First-principles data

Task: estimate the r2SCAN+D4 result for tetragonal As1 In3 Sb2 [I$\bar{4}$m2] (remark: doubtful).
Answer: elastic tensor component C$_{44}$ 29.51 GPa, Hill-averaged Poisson ratio 0.302, H$_{V}$ (empirical estimate) 3.349 GPa, v$_{L}$ (polycrystal) 3.726 km s⁻¹, shear sound speed (polycrystalline) 1.984 km s⁻¹ and Debye temperature from elastic constants 206.7 K

Task: estimate the PET-OMAD-S (machine-learned potential) result for trigonal Al1 Ga1 In4 P6 [P3m1].
Answer: elastic tensor component C$_{44}$ 28.25 GPa, Hill-averaged Poisson ratio 0.294, H$_{V}$ (empirical estimate) 5.023 GPa, v$_{L}$ (polycrystal) 5.126 km s⁻¹, shear sound speed (polycrystalline) 2.770 km s⁻¹ and Debye temperature from elastic constants 320.5 K

Task: estimate the MACE-MPA-0 (machine-learned potential) result for PtNi3Ge4 [R3].
Answer: elastic tensor component C$_{44}$ 18.12 GPa

Task: estimate the EAM (force field) result for hcp Cu [P63/mmc].
Answer: elastic tensor component C$_{44}$ 29.23 GPa

Task: estimate the DFT (LDA) result for bcc wolfram.
Answer: elastic tensor component C$_{44}$ 149.7 GPa, Hill-averaged Poisson ratio 0.298, v$_{L}$ (polycrystal) 5.263 km s⁻¹, shear sound speed (polycrystalline) 2.825 km s⁻¹ and Debye temperature from elastic constants 376.5 K
In the lab, W (Im-3m) shows a C44 of 160 GPa (bcc), a Poisson's ratio of 0.28 (polycrystal, 295 K), a longitudinal speed of sound of 5.22 km/s (ultrasonic), a transverse speed of sound of 2.9 km/s and a Debye temperature of 310 K (3-layer polytype, calorimetric, fitted where Cm = half of 3R).

Q: What does GFN1-xTB (tight binding) give for Ga2AlPAs2 [I-4m2]?
A: The elastic tensor component C$_{44}$ is 39.11 GPa, the Hill-averaged Poisson ratio is 0.288, the H$_{V}$ (empirical estimate) is 4.733 GPa, the v$_{L}$ (polycrystal) is 4.981 km s⁻¹, the shear sound speed (polycrystalline) is 2.719 km s⁻¹ and the Debye temperature from elastic constants is 319.0 K.

Task: estimate the PET-OMAD-S (machine-learned potential) result for trigonal C2 Si1 Ta1 [P3m1].
Answer: elastic tensor component C$_{44}$ 52.17 GPa, Hill-averaged Poisson ratio 0.315, v$_{L}$ (polycrystal) 6.421 km s⁻¹, shear sound speed (polycrystalline) 3.335 km s⁻¹ and Debye temperature from elastic constants 483.0 K

Q: What does PET-OMat-S (machine-learned potential) give for tetragonal B2 Ba1 Ga2 [I4/mmm]?
A: The elastic tensor component C$_{44}$ is 47.40 GPa, the Hill-averaged Poisson ratio is 0.230, the v$_{L}$ (polycrystal) is 4.537 km s⁻¹, the shear sound speed (polycrystalline) is 2.687 km s⁻¹ and the Debye temperature from elastic constants is 340.9 K.